DFT results

| formula | space group | system | functional | remark | result | measured |
|---|---|---|---|---|---|---|
| NaCl-type CaTe | - | ε_biax = +4.5% in the (110) plane | GGA-PBEsol | - | computed lowest direct bandgap 2.102 eV | - |
| HgSe3Te4Zn6 | R3m, No. 160 | - | HISS | - | computed lowest direct bandgap 0.944 eV; hole effective mass m_h* harmonically averaged over directions 0.306 m0 | - |
| F4LaLu3S4 | Imm2, No. 44 | - | GGA-PBEsol | - | computed lowest direct bandgap 2.021 eV | - |
| AgSbS2 | Pnma | - | HSE | - | computed lowest direct bandgap 2.050 eV | AgSbS2 (miargyrite, monoclinic, Cc): band gap 1.72 eV (powder, diffuse reflectance spectroscopy) |
| cubic spinel Ge3N4 | - | uniaxial strain ε = -2% along [001] | GW (G₀W₀@HSE06) | - | computed lowest direct bandgap 3.467 eV | - |
| Pb2SeSn2Te3 | R3m, No. 160 | ε_biax = -1% in the (0001) plane | HSE | - | computed lowest direct bandgap 0.665 eV; strain energy per atom 1.345 meV atom⁻¹; average in-plane stress (tensile positive) -0.673 GPa | - |
| Sr3SSe2 | Immm | - | HSE | - | computed lowest direct bandgap 3.566 eV | - |
| BiCuS2 | Pnma, No. 62 | - | HSE | - | computed lowest direct bandgap 1.466 eV | band gap 1.65 eV |
| Al5As2Sb3 | I-4m2 | on the lattice of Ga5As2Sb3 | revTPSS | - | computed lowest direct bandgap 1.072 eV | - |
| CsF4TlZn | I4mm, No. 107 | - | DD-r2SCANH+SOC | - | computed lowest direct bandgap 7.110 eV | - |
| AgAuSe2 | C2/m, No. 12 | - | HISS | doubtful: it relaxed to a cell whose proportions differ from the given one's by over 8% | computed lowest direct bandgap 2.110 eV | - |
| Li2NaRbS2 | P4mm, No. 99 | - | HSE | - | computed lowest direct bandgap 3.460 eV; hole effective mass m_h* harmonically averaged over directions 1.063 m0 | - |
| Ba4BiOSb | I4mm, No. 107 | - | HSE | - | computed lowest direct bandgap 1.173 eV; hole effective mass m_h* harmonically averaged over directions 0.274 m0 | - |
| ordered CdS0.25Se0.75 | Pm, No. 6 | ε_biax = +0.8% in the (001) plane | LDA | - | computed lowest direct bandgap 0.506 eV | - |
| InKTe2 | I-4m2, No. 119 | - | GW (G₀W₀@HSE06) | - | computed lowest direct bandgap 2.102 eV | - |
| AgNaSe | Cmme, No. 67 | - | WC | - | computed lowest direct bandgap 2.267 eV | - |
| Br3K2Rb | P-3m1, No. 164 | - | GW (G₀W₀@HSE06) | - | computed lowest direct bandgap 7.420 eV | - |
| Ga2Al3N5 | I4/mmm | at 4 GPa | HSE | - | computed lowest direct bandgap 4.427 eV | Ga2Al3N5 (alloy, P63mc): band gap 5.0 eV (film, 10 K, band-edge photoluminescence peak) |
| CaS2O6 | R3 | - | rVV10 | - | computed lowest direct bandgap 5.083 eV | - |
| As2HgO6 | P-31m, No. 162 | - | HSE06@PBE | - | computed lowest direct bandgap 3.265 eV | - |
| InGaAl2P4 | P-42m | +1.6% uniaxial strain along [001] | HSE | - | computed lowest direct bandgap 2.275 eV; strain energy per atom 2.186 meV atom⁻¹; axial stress under uniaxial loading (tensile positive) 1.418 GPa | - |
| CdHgS3SeZn2 | Pm, No. 6 | - | LDA | - | computed lowest direct bandgap 0.357 eV | - |
| Cd3Mg3O8Zn2 | P4mm, No. 99 | - | HSE | - | computed lowest direct bandgap 2.925 eV; hole effective mass m_h* harmonically averaged over directions 0.675 m0 | - |
| high-cristobalite AlO4P | - | - | BLYP | - | computed lowest direct bandgap 5.319 eV | - |
| Cd2MgS2Te | P3m1, No. 156 | at p = 6 GPa | HSE | - | computed lowest direct bandgap 1.039 eV | - |
| RbInMo2O8 | P-3m1 | - | DD-RSH-CAM | - | computed lowest direct bandgap 8.307 eV | - |
| AgF6Na | R-3m, No. 166 | at p = 1.5 GPa | GGA-PBEsol | doubtful: two programs disagree under PBEsol | computed lowest direct bandgap 1.202 eV | - |
| In3Ga2P2As3 | C2 | - | GGA-PBEsol | - | computed lowest direct bandgap 0.293 eV | - |
| Al2Te5 | Cmc2_1, No. 36 | - | HSE06+D3(BJ) | - | computed lowest direct bandgap 1.547 eV | - |
| ordered Cd0.6Hg0.4Te | R3m, No. 160 | - | WC | doubtful: the gap is so narrow that the bands may be crossed or inverted | computed lowest direct bandgap 0.081 eV | - |
| AsSSi | P-1, No. 2 | +2.4% axial strain along [100] at fixed cross-section | rVV10 | - | computed lowest direct bandgap 1.619 eV | - |
| Al2Ga3P4Sb | R3m, No. 160 | - | r2SCAN+D3(BJ) | - | computed lowest direct bandgap 0.348 eV | - |